DFT results

TlVO<sub>3</sub> (thallium metavanadate) (space group Pbcm, #57) was studied in HSE06+D3, where its calculated E<sub>g</sub>^dir equals 4.48 eV and its theoretical density equals 5.87 g/cm^3. In the lab, it shows a density of 6.09 g/cm³ (290 K).
Within PBE, Rb2C6H (space group R-3m) (wavelength: 1064, thickness: 10) is found to have a smallest eigenvalue of the plasma frequency tensor of 1.02 eV, a photon-energy span of the optically clear window above the lowest-lying plasmon mode of 0.92 eV, a R(1064 nm) of 65 %, a −ε′/ε″ (1064 nm) of 4.35, a CIELAB L* of 59 and an a* (+ red, − green) of 32.
Within r2SCAN, monoclinic magnesium tungsten oxide is found to have an ε<sub>∞</sub> (r2SCAN) of 4.12.
Within PBEsol, ScNbOs<sub>2</sub> (space group Fm-3m, #225) is found to have a phonon-limited resistivity along the most conductive direction at 300 K of 5.41 uOhm cm, a ratio of the largest to the smallest principal resistivity of 1.00, a ρ<sub>ph</sub>(77 K) from Ziman's resistivity formula of 0.69 uOhm cm, a temperature coefficient of the phonon-limited resistivity at 300 K of 0.38 % per K, a Drude transport lifetime τ<sub>tr</sub> at T = 300 K of 76.2 fs and a plasma frequency (PBEsol) of 3.44 eV.
LiPd2Ag2 (space group R-3m) (compare: mixture) was studied in PBEsol, where its V<sub>0</sub> (PBEsol) equals 14.97 Å³/atom and its E<sub>form</sub> at the PBEsol level equals -0.173 eV/atom.
Ba<sub>2</sub>VN<sub>3</sub> (space group Cmce, #64) was studied in HSE06, where its calculated E<sub>g</sub>^dir equals 2.44 eV.
Within r2SCAN+D4, AlSi3C3N (space group C2221) is found to have a net magnetic moment μ of 0.0 μB per atom.
La2ScMg (space group Fm-3m) was studied in PBEsol, where its net magnetic moment μ equals 0.0 μB per atom.
SnI<sub>2</sub> (tin diiodide) (space group Pnma, #62) was studied in r2SCAN+rVV10 (remark: without LO-TO splitting), where its highest-frequency Γ mode without LO–TO splitting equals 148 cm⁻¹.
Within PBEsol, LaYAc2Sb2 (space group P-4m2) is found to have a net magnetic moment μ of 0.0 μB per atom.
Within r2SCAN+rVV10, RbTh<sub>2</sub>Se<sub>6</sub> (space group Immm, #71) is found to have an E<sub>f</sub> of -1.7 eV/atom.
Ta<sub>2</sub>Co<sub>2</sub>Si (space group Immm, #71) was studied in PBE, where its E<sub>f</sub> equals -0.4 eV/atom.
Within a symmetry test for piezoelectricity, Rb<sub>2</sub>SiO<sub>3</sub> (rubidium metasilicate) (space group Cmcm, #63) is found to have an absolute value of the piezoelectric charge constant d<sub>33</sub> along the c axis of 0.0 pC/N, a highest piezoelectric coupling k² for thickness-longitudinal vibration of 0.0 %, a maximum longitudinal piezoelectric strain coefficient of 0.0 pC/N, a highest longitudinal piezoelectric stress constant of 0.00 C/m2, a maximum effective transverse piezoelectric coefficient e<sub>31</sub>,f of 0.00 C/m2 and a g<sub>33</sub>,max of 0 mV m/N.
Cs<sub>2</sub>V<sub>4</sub>O<sub>11</sub> (space group Pmm2, #25) was studied in at 0 K, r2SCAN, where its largest component of the clamped Pockels tensor equals 10.32 pm/V, its maximum clamped electro-optic figure of merit n³r equals 64.4 pm/V and its maximum clamped electro-optic figure of merit n³r/ε (ε along the field) equals 5.45 pm/V.
TiGe2F6 (space group C2/m) was studied in HSE06, where its calculated E<sub>gap</sub> equals 0.3 eV.
Within r2SCAN, KZnSb (space group P63/mmc) is found to have a V/N of 31 Å³/atom. In experiments on it, the volume is 31.24 Å³/atom (diffraction).